First-principles data

## LiNi₂CrO₄ (P1̄), transition: Curie
PBE force theorem results
θ_CW (magnetic force theorem): -180 K

## TiMn₂ Laves phase
DFT-r2SCAN results
volume per atom: 14.2 A^3/atom
measured: volume = 13.27 Å³/atom (diffraction)

## HfMoO4(TeO3) (P-3)
r2SCAN+D4 results
net spin moment: 0.00 μB/atom

## VW(BO₃)₂ (R3̄)
r2SCAN+U results
maximum local magnetic moment: 1.66 μ_B
magnetic polarization J: 0.61 T
magnetic energy difference ΔE = E_other − E_FM (lowest-energy other order): 6 meV per magnetic atom

## KCrPO₄ (Pmn2₁)
DFT-r2SCAN results
formation energy per atom: -2.29 eV per atom

## orthorhombic BaF₂
an optimally tuned hybrid (PBE-based, with a spin-orbit correction) results
calculated optimally tuned hybrid-functional separation between the lowest direct gap and the fundamental gap: 0.00 eV

## RbMnO₂ (C2/m)
r2SCAN+rVV10 results
net spin moment: 0.00 μB/atom

## Na2RuVO6 (P1)
r2SCAN+U results
calculated E_g (direct): 0.89 eV

## KSrSb (P4/nmm)
DFT-HSE06 results
calculated E_g (direct): 1.85 eV

## GaAl3N4 (Pmn21)
DFT-r2SCAN results
formation energy per atom: -1.39 eV per atom

## Sc2Ni2Sn (P4/mbm)
r2SCAN, quasi-harmonic to first order results
r2SCAN-calculated average linear thermal expansivity at room temperature: 13.0 10⁻⁶/K
r2SCAN average linear TEC in the range 300–1000 K: 13.5 10⁻⁶/K
thermodynamic Gruneisen parameter γ_th at room temperature from the r2SCAN meta-GGA: 1.79
r2SCAN thermal pressure coefficient at room temperature: 4.24 MPa/K

## Cs2FeAuF6 (I4/mmm)
r2SCAN+U results
formation energy per atom: -2.43 eV per atom

## Sc₂Ni (Pnma)
DFT-r2SCAN results
net spin moment: 0.00 μB/atom

## RaVHO₂ (P4/mmm), double counting: following, kelvin: 600
PBEsol+DMFT at 600 K results
magnetic-ion character at the poorer band edge in DMFT, set to 0 if gapless or if a wide band determines the gap: 0.0 %

## IrTeI (P63mc)
DFT-HSE06 results
calculated electronic band gap: 1.47 eV

## Na₂HgIn₃ (P3m1)
DFT-r2SCAN results
volume per atom: 25.7 A^3/atom

## CsPaS₃ (P6₃/mmc)
DFT-r2SCAN results
ρ: 4.71 g/cm^3
ΔE vs. competing phases: 10 meV/atom
cohesive energy: 5.02 eV per atom

## Cs₂SnAs₂ (Ibam)
DFT-PBE results
formation energy per atom: -0.45 eV per atom

## TaFeP (F4̄3m)
DFT-r2SCAN results
ρ: 10.55 g/cm^3
ΔE vs. competing phases: 171 meV/atom
cohesive energy: 5.90 eV per atom

## ilmenite CoMnO₃, double counting: following, kelvin: 600
PBEsol+DMFT at 600 K results
share of the density of states projected onto magnetic ions at the poorer edge of that gap: 18 %

## PrVO₄ (I4₁/amd), element: Li
DFT-r2SCAN results
remark: 4f levels left out
avg. E_bind of interstitial Li: 1.26 eV per atom
average open-circuit voltage (OCV) for Li insertion: 1.26 V
ΔV/V_0 on Li insertion: 4.0 %
incorporated Li content x (atoms/f.u.): 1
decomposition energy after filling with lithium (negative if stable): 54 meV/atom

## Bi(OH)F₂ (P1)
an optimally tuned hybrid (PBE-based) results
tuned fraction of short-range exact exchange: 29.1 %
WF spread Ω for the orbital used to tune the hybrid: 1.55 Å²

## Li₇ZnB₃N₆ (C2)
r2SCAN+rVV10 results
net spin moment: 0.00 μB/atom

## Fe₂SeS₃ (P2₁)
DFT-r2SCAN results
net spin moment: 0.00 μB/atom